Computed values

1. zircon-type BVO: SevenNet-0 (machine-learned potential) volume per atom 14.9 Å³ per atom; vs experiment: volume 14.63 Å³/atom (diffraction)
2. hexagonal PdPtNi6 [P-6m2, No. 187], SL with (m, n) = (1, 1): PBEsol+DMFT long-time d-shell moment in the paramagnet (maximum over sites) 0.417 Bohr magnetons, maximum short-time (τ = 0) d-shell moment 1.054 Bohr magnetons, quasiparticle mass enhancement factor m*/m_b 2.393
3. tetragonal TaRh [P4/mmm, No. 123]: DFT (r2SCAN) enthalpy of formation -0.50 eV per atom
4. hexagonal LuHBr2 [P63/mmc, No. 194]: MS0 m_h* (harmonic average over directions) 1.239 m₀
5. monoclinic Hf2SiGeO8 [P2/c, No. 13], SL with (m, n) = (2, 2): DFT (r2SCAN) m_h* (harmonic average over directions) 2.377 m₀
6. tetragonal AGSe [P-4m2, No. 115]: DFT (LDA) volume per atom 23.6 Å³ per atom; vs experiment: AgGaSe2 (I-42d): volume 24.26 Å³/atom (diffraction)
7. orthorhombic Sr2AlInBi4 [Pmma, No. 51], SL with (m, n) = (2, 2): PET-MAD-S 1.6 (machine-learned potential) volume per atom 30.5 Å³ per atom
8. Ti4CN [I-4m2], 1 + 1 superlattice: DFT (r2SCAN) near-Fermi-level density of states (DOS, window half-width ≈ 0.4 eV) 0.533 states/eV per atom
9. orthorhombic TiPtSi2 [Cmcm, No. 63]: MS-PBEl (remark: doubtful: it includes the strain energy of another functional's geometry) enthalpy of formation -0.62 eV per atom
10. tetragonal Ti4Co [I4/m, No. 87]: SCAN near-Fermi-level density of states (DOS, window half-width ≈ 0.4 eV) 1.235 states/eV per atom
11. orthorhombic CoNiInBi [Pmn21, No. 31]: LAK calculated bandgap 0.00 eV
12. tetragonal V6PdPt [P-4m2, No. 115], SL with (m, n) = (2, 2): hybrid DFT (HSE06) enthalpy of formation -0.35 eV per atom